Calculated properties

## MgZnC₂N₄ (space group R-3m), 1:1 superlattice
SCAN results
calculated band gap: 3.35 eV

## Ti3V3MoFe (space group R3), 1 + 1 superlattice
LDA results
calculated band gap: 0.00 eV

## MnCo2Al4 (space group P4/mmm)
LDA results
remark: not the ground state
calculated band gap: 0.00 eV

## Ag₂Cd₂InGa (space group Pm)
HSEsol results
calculated band gap: 0.00 eV

## TaNbRu₂Co₂Pt₂ (space group Pmmm), 1:1 superlattice
OFR2 results
calculated band gap: 0.00 eV

## SrO₂ (space group C2/c)
RS-DDH results
calculated band gap: 6.42 eV

## SrZnPF (space group P4/nmm)
DD-r²SCANH results
calculated band gap: 1.99 eV

## Sr2GaNbO6 (space group Fm-3m)
N12 results
calculated band gap: 3.41 eV
experimental value: Sr2GaNbO6 (I4/m): band gap 3.8 eV (powder, diffuse reflectance)

## WV4Al (space group F-43m)
r²SCAN results
calculated band gap: 0.00 eV

## Mg₂GeSiN₄ (space group I-4)
PBEsol results
calculated band gap: 3.39 eV

## RbTlF₂ (space group Amm2), 1:1 superlattice
LDA results
calculated band gap: 2.83 eV

## Sr₄CuAuBi₂ (space group P4/nmm), 2:2 superlattice
PBEsol+D3(BJ) results
remark: doubtful: the gap is so narrow that the bands may be crossed or inverted
calculated band gap: 0.14 eV